Calculated properties

compound  symmetry  case  theory  calculated E_g [eV]  measured
S8Sn3Ta  P-3m1  -1.5% biaxial strain parallel to (0001), zero out-of-plane strain  r2SCAN+D3(BJ)  0.00  -
BaBiBrCa  R-3m  -  HSE06  2.46  -
Ag6GaHg  P4/mmm  -  r²SCAN  0.00  -
Cd3HgSe2Te2  Amm2  -  sX-LDA  0.60  -
Ga2Mg2S5  P-3m1  (0001) plane strained biaxially by -2%  BEEF-vdW  1.48  -
M'-type yttrium tantalate  -  +2.4% shear deformation between [100] and [010]  GLLB-SC  6.83  unstrained YTaO4 (P2/c): band gap = 5.1 eV (powder, absorption edge and luminescence excitation)
Ni2Pd  P-3m1  -  rSCAN  0.00  -
yttrium sesquiselenide  R-3  -  B3LYP  3.10  -
FeO6PbTe  P312  -  HSE06  1.81  -
Bi2Te3-type diindium tritelluride  -  0.5 GPa  r²SCAN  0.00  In2Te3 (F-43m) at ambient pressure: band gap = 1.2 eV
O3PbZn  R32  R32 atomic arrangement with 71% mixed pairs  PBEsol  0.00  -
Pb3Y  Pm-3m  -  LDA (VWN)  0.00  band gap = 0 eV (L1_2, a metal, no gap)
CaNa2Se2  P-3m1  -  HSE06  3.33  -
K4P2Pd  R-3m  -  HSE06  0.00  -
AuLaPdSn2  P4/nmm  uniaxial strain ∥ [110]: +1.5%  HSE06  0.00  -
Pd3Pt3Ru2  C222  -  PBEsol+SOC  0.00  -